DFT results

PBE0 predicts that ordered Ba0.5Sr0.5TlI3 (space group R3, no. 146) has a calculated band gap Eg of 4.9 eV.
PET-OMat-S (machine-learned potential) gives Nb2WCo4Ni (space group Pmmm, no. 47) a bulk modulus B of 215 GPa.
SevenNet-0 (machine-learned potential) predicts that CaCuOSe (space group P4/nmm, no. 129) has a volume of 20 Å³/atom.
DFT-PBEsol predicts that CsErCdTe3 (space group Cmcm, no. 63) (uniaxial [001] strain of +0.75%) has an a of 4.394 Å, a lattice constant b of 16.93 Å, a cell parameter along the c axis of 11.66 Å, a density ρ of 6.089 g/cm3, a mean nearest-neighbour distance of 3.011 Å and a shortest Cd–X distance (X in the first shell) of 2.779 Å. When CsErCdTe3 (Cmcm) is measured, a = 4.463, b = 16.812, c = 11.706 Å (293 K, diffraction, on the paper's own axes). When unstrained CsErCdTe3 (orthorhombic, Cmcm) is measured, the density is 6.016 g/cm³ (calculated from X-ray cell).